Simulation summary

| Crystal | Symmetry | System | expt. | Method | Remark | Result |
|---|---|---|---|---|---|---|
| ZrWN2 | P3 | Hf substituting for Zr (3-fold site), 1 in 9 | - | PET-OMat-S+D3(BJ) (machine-learned potential) | - | substitutional energy 0.2 eV |
| Cu2Sb (dicopper antimonide) | - | (001)-cut slab, ~12 Å thick, outermost Sb replaced by Ge | - | PBEsol | - | DOS near E_F (about ±0.2 eV) 0.309 states/eV per atom |
| trigonal SnSSe | P3m1, #156 | N substituting for S (N_S) (site 2 of 3), 1/12 substitution | - | PET-OMat-S+D3(BJ) (machine-learned potential) | - | substitutional energy 2.8 eV |
| orthorhombic Ta2NbSi6 | C222, #21 | - | - | PBE | - | DOS near E_F (about ±0.4 eV) 0.308 states/eV per atom; mixing enthalpy with respect to P6222 TaSi2 and P6222 NbSi2 -1.331 meV/atom |
| TaNbCN | I-4m2 | - | - | LDA | - | calculated VBM–CBM gap 0.0 eV |
| trigonal ordered GaSe0.5S0.5 | P3m1, #156 | 2D sheet, 4-layer | - | PBE+D3 | doubtful | conduction band minimum below the vacuum level 4.2 eV |
| MgZnO2 | R-3m | N substituting for O, 1 in 14 | - | PBE+D4 | - | total spin moment m_s of the cell 1 μ_B; largest on-site spin moment 0.324 μ_B |
| trigonal In2GaSb3 | P3m1, #156 | - | - | r2SCAN | doubtful | DOS near E_F (about ±0.4 eV) 0.030 states/eV per atom |
| monoclinic MoTe2 (molybdenum ditelluride) | P21/m, #11 | 2D sheet, 2-layer | MoTe2 (1T' (monoclinic), P21/m): work function = 4.5 eV (film, UPS) | r2SCAN+rVV10 | - | work function 4.6 eV |
| tetragonal CsBrF(110) | I4/mmm, #139 | 12.1 Å thick layer | - | HSE06@PBE | - | ionization potential (IP) 6.6 eV |
| tetragonal lanthanum vanadate | I41/amd, #141 | N substituting for O (N_O), 12.5% N substitution | - | mBJ | - | total spin moment m_s of the cell 1 μ_B; largest on-site spin moment 0.590 μ_B |
| monoclinic In6Te4SeS | Cm, #8 | - | - | HSE06 | - | calculated VBM–CBM gap 0.9 eV |
| ScSi2NbO8 | I-4m2 | In substituting for Si (site 2 of 2), 1 in 6 | - | PBEsol | doubtful: it includes the strain energy of another functional's geometry | substitutional energy 7.8 eV |
| trigonal K3BrI2(10-10) | P-3m1, #164 | 12.9 Å thick layer | - | PBE | - | ionization potential (IP) 4.7 eV |
| monoclinic Nb6AsP5 | Cm, #8 | Zr substituting for Nb (Zr_Nb) (site 4 of 6), 1/18 substitution | - | PET-OMat-S (machine-learned potential) | - | substitutional energy -0.5 eV |
| tetragonal ZnIn2Se4 (zinc indium selenide) | I-4, #82 | neutral In-on-Zn antisite (In_Zn), 35-atom host supercell, chemical potentials taken from the elemental phases | - | MACE-MPA-0 (machine-learned potential) | - | formation energy E_f 0.2 eV |
| B3 aluminum arsenide | - | - | band gap = 2.16 eV (approximate) | AM05 | - | calculated VBM–CBM gap 1.4 eV |
| FePtNi6 | Fm-3m | Au substituting for Pt, 1 in 4 | - | MACE-MPA-0 (machine-learned potential) | - | substitutional energy 0.9 eV |
| monoclinic CaYAgGe(100) | C2/m, #12 | 16.6 Å thick layer | - | PBE | - | calculated VBM–CBM gap 0.0 eV |
| orthorhombic ordered AlP0.25As0.75 | Pmm2, #25 | C substituting for P (C_P), 1-in-4 doping, with -2.4% equibiaxial strain parallel to (001) | - | LDA | - | calculated widest gap in the density of states around E_F 1.047 eV; calculated energy gap between occupied and unoccupied states 0.000 eV |
| full-Heusler MnCo2Ge(110) | - | 4.0 Å thick layer | - | PBE | - | magnetization M 1.1 μB/atom |
| tetragonal ThRhSi3(100) | I4mm, #107 | 4.2 Å thick layer | - | PBEsol | - | surface energy γ 1.5 J/m2 |
| monoclinic ordered W0.5Mo0.5S2 | C2/m, #12 | - | W0.5Mo0.5S2 (alloy, P63/mmc): band gap = 1.4 eV (photoluminescence at ambient conditions) | PBE+D3(BJ) | - | calculated VBM–CBM gap 0.8 eV |
| orthorhombic Ga3P2As(010) | Imm2, #44 | 17.8 Å thick layer | - | HSE06@PBE | - | calculated VBM–CBM gap 1.6 eV |
| W2Mo2Te3SSe4 | Pm | - | - | r2SCAN+D3(BJ) | - | electron effective mass m* 0.63 m0 |
| In2AsSb | P3m1 | - | - | PBE+D3 | - | volume 33 Å³/atom |
| tetragonal YSc2InN4 | I-4m2, #119 | - | - | PET-OMAD-S (machine-learned potential) | - | lowest zone-center optical phonon frequency (negative if imaginary) 131.6 cm^-1 |
| MnCo | P-6m2 | (11-20) surface, 4.9 Å film | - | PBEsol | doubtful | work function 4.6 eV |
| NbS2 (niobium disulfide) | - | 2D sheet | - | PBEsol | - | work function 6.1 eV |
| Pb4SnSe3Te2 | Cm | - | - | PBE | - | a 7.740 Å; cell length b 4.475 Å; unit cell dimension c 18.47 Å |
| monoclinic TaW5Mo2 | Pm, #6 | - | - | r2SCAN+D3(BJ)-ATM | - | DOS near E_F (about ±0.4 eV) 0.417 states/eV per atom |
| trigonal ReMoWO9 | P3m1, #156 | - | - | r2SCAN | doubtful: the cell and its end members may not have kept one structure | mixing enthalpy with respect to P-3m1 ReW2O9 and P-3m1 ReMo2O9 -0.462 meV/atom |